Computed values

monoclinic Ge(NH2)2 (No. 4) / r2SCAN+rVV10 / density 2.61 g/cm³ / energy above competing phases 83 meV/atom / cohesive energy 3.52 eV/atom
monoclinic AgHg2AsBr2 (No. 4) / r2SCAN, averaged at 300 K / mean hole mass 3.04 mₑ
tetragonal KAcThTe4S2 (No. 107) / r2SCAN+rVV10 / share of sunlight that a flat surface absorbs 44 % / plasmonic quality −ε1/ε2 at 1064 nm 2.81 / reflectance at 1064 nm 71 % / transmittance of daylight through a film 10 nm thick 75 % / contrast of the reflectance between polarisations at 1064 nm 65 points / ratio of the second-greatest to the greatest of the three principal plasma energies 1
Ba2PbHfO6 (R-3) / PBEsol / calculated least direct gap 2.37 eV
hexagonal BaPd3Tl2 (No. 183) / PBEsol with the coupling to phonons / Sommerfeld coefficient γ 4.75 mJ/(mol K²)
orthorhombic BaSrPt (No. 62) / r2SCAN / least plasma energy over polarisations 1.73 eV / share of sunlight that a flat surface absorbs 45 % / plasmonic quality −ε1/ε2 at 633 nm 0.77 / reflectance at 633 nm 61 % / transmittance of daylight through a film 10 nm thick 56 % / contrast of the reflectance between polarisations at 633 nm 7 points
tetragonal Li2Sn (No. 139) / r2SCAN / volume 18.6 Å³ per atom
SiN (Pbca) / HSE06 / formation energy -0.88 eV per atom
rhombohedral LiBe2O2 (No. 166) / r2SCAN+rVV10 / least plasma energy over polarisations 0.80 eV / share of sunlight that a flat surface absorbs 46 % / plasmonic quality −ε1/ε2 at 633 nm 0.52 / reflectance at 633 nm 63 % / transmittance of daylight through a film 10 nm thick 99 % / contrast of the reflectance between polarisations at 633 nm 79 points
beta-CoAl / PBEsol / resistivity at 300 K of a square wire 8 nm wide 32.8 μΩ cm
orthorhombic Li2InBr3 (No. 63) / r2SCAN+rVV10 / volume 24.4 Å³ per atom
MoPt2-type VPt2 / r2SCAN / formation energy -0.61 eV per atom; vs observed: formation enthalpy = -111.6 kJ/mol (direct synthesis calorimetry at 1473 K)